Within DFT (r2SCAN), rhombohedral AgBC4N3P (R3m, #160) is found to have a direction-averaged hole mass mh (harmonic mean) of 2.235 mₑ and a highest zone-center phonon frequency of the computed cell of 2316 cm⁻¹.

Ti2Rh2AsP (P-4m2) was studied in r2SCAN+D3(BJ) (remark: doubtful), where its average electronic part of the relative permittivity equals 16.44 and its static refractive index n(0) averaged over directions equals 4.054.

cubic BiPd4Sn (F-43m, #216) (on the lattice of Ag4SnBi) was studied in HISS, where its density of states within about 0.2 eV of the Fermi energy equals 0.885 states/eV per atom.

Within PET-OMat-S (machine-learned potential), orthorhombic BiCuO4 (Cmmm, #65) (-0.5% biaxial strain in the (001) plane) (remark: without LO-TO splitting) is found to have a top zone-centre optical mode of 551 cm⁻¹.

Within DFT (PBEsol), antifluorite K2S (+1% uniaxial strain along [111]) (remark: without LO-TO splitting) is found to have a top zone-centre optical mode of 167 cm⁻¹.

Within vdW-DF3-opt1, trigonal Cd3Hg3S2Se4 (P3m1, #156) is found to have a theoretical VBM–CBM gap of 0.00 eV.

Within hybrid DFT (HSE06), orthorhombic AlAuTi (Cmcm, #63) is found to have a theoretical VBM–CBM gap of 0.00 eV.

Within hybrid DFT (HSE06), trigonal MgSe2Te2Zn3 (P3m1, #156) (at 8 GPa) (remark: without LO-TO splitting) is found to have a top zone-centre optical mode of 362 cm⁻¹.

orthorhombic Cd3In2S8Zn2 (F222, #22) was studied in DFT (r2SCAN), where its formation energy equals -0.83 eV/atom.

Within hybrid DFT (HSE06), rhombohedral HgO6Ti2Zn (R3, #146) (-1.2% uniaxial strain along [0001]) is found to have a theoretical VBM–CBM gap of 4.02 eV.

Within DFT (r2SCAN), tetragonal Mg3PbSe4 (I-42m, #121) is found to have a static dielectric constant of 8.4.

Within GFN1-xTB (tight binding), trigonal GeSi5Sn2 (P3m1, #156) is found to have a Hill-averaged shear modulus GH of 27.18 GPa, a modulus of elasticity (Hill average) of 71.89 GPa, a c11 of 100.4 GPa, a c12 of 48.89 GPa, a c13 of 42.55 GPa and a c33 of 143.8 GPa.

Within hybrid DFT (HSE06), tetragonal Ba2Ge2RhRu (P-4m2, #115) (-0.5% uniaxial strain along [100]) (remark: without LO-TO splitting) is found to have a top zone-centre optical mode of 272 cm⁻¹.

Zr8LiPdAg2 (I4/mmm) (+1.5% shear strain between [100] and [001]) was studied in DFT (r2SCAN) (remark: without LO-TO splitting), where its top zone-centre optical mode equals 409 cm⁻¹.

Within DFT (r2SCAN), cubic Cu2GaTi (F-43m, #216) is found to have an intrinsic resistivity at 300 K of 26.0 μΩ·cm.

rhombohedral In2O3 (R3m, #160) was studied in LDA (VWN), where its theoretical smallest valence-to-conduction band gap at the same k-point equals 0.864 eV. Measurements on In2O3 (cubic, Ia-3) find a band gap of 2.8 eV (direct).

Within HISS, rhombohedral Ga4InP5 (R3m, #160) (on the lattice of InGa4As5) is found to have a theoretical VBM–CBM gap of 1.66 eV.

InVO4 (Cmcm) (+1.6% uniaxial strain along [100]) was studied in DD-r2SCANH, where its theoretical VBM–CBM gap equals 5.83 eV.

Within DFT (PBEsol), triclinic Al4GaN4P (P1, #1) is found to have an electron band mass of 0.37 mₑ.

tetragonal CsNa2NbO4 (I-42m, #121) (-3% biaxial strain in the (001) plane, other dimensions held) was studied in hybrid DFT (HSE06), where its lowest optical phonon frequency at Γ (imaginary shown as negative) equals 94.42 cm⁻¹.

Within DFT (PBEsol), ScAgSe2 (P3m1) is found to have a lowest optical phonon frequency at Γ (imaginary shown as negative) of 59.71 cm⁻¹, an average electronic part of the relative permittivity of 10.47 and a static refractive index n(0) averaged over directions of 3.236.

Within SevenNet-0 (machine-learned potential), PtCu2In (I-4m2) is found to have a formation energy of -0.20 eV/atom.

Within hybrid DFT (HSE06), Ga4PAs2Sb (R3m) is found to have an electron band mass of 0.07 mₑ.

Within DFT (LDA), triclinic Br3I (P-1, #2) (at 3 GPa) is found to have a mean atomic volume of 27.5 Å3/atom.

Within hybrid DFT (HSE06), GaB4As5 (Cm) is found to have a theoretical VBM–CBM gap of 1.15 eV.

trigonal As2Ni2Ta (P-3m1, #164) was studied in vdW-DF3-opt2, where its density of states within about 0.2 eV of the Fermi energy equals 0.453 states/eV per atom.

hexagonal IrLiS2 (P63/mmc, #194) was studied in TPSS, where its theoretical smallest valence-to-conduction band gap at the same k-point equals 0.959 eV.

Within r2SCAN+SOC, tetragonal AlAu2BaZn (I-4m2, #119) is found to have a theoretical VBM–CBM gap of 0.00 eV.

Within GW (G₀W₀@HSE06), tetragonal GaNbO4 (I-4, #82) is found to have a theoretical VBM–CBM gap of 7.57 eV.

Within DFT (LDA), tetragonal LiNaO4Se (I-4, #82) (remark: doubtful: it includes the strain energy of another functional's geometry) is found to have a formation energy of -1.57 eV/atom.

Within hybrid DFT (HSE06), tetragonal HgTe (P42/mnm, #136) is found to have a mean atomic volume of 37.4 Å3/atom. As measured, HgTe (F-43m) has a volume of 33.70 Å³/atom (diffraction).

Within hybrid DFT (HSE06), orthorhombic In2N6Sc3Y (Amm2, #38) is found to have a mass density of 6.052 g/cc, a nearest-neighbor distance averaged over all atoms of 2.249 Å, a unit-cell parameter a of 4.617 Å, a b of 4.619 Å, a cell length c of 13.83 Å and a ⟨dNN⟩ (Y site, 6-fold coordination) of 2.328 Å.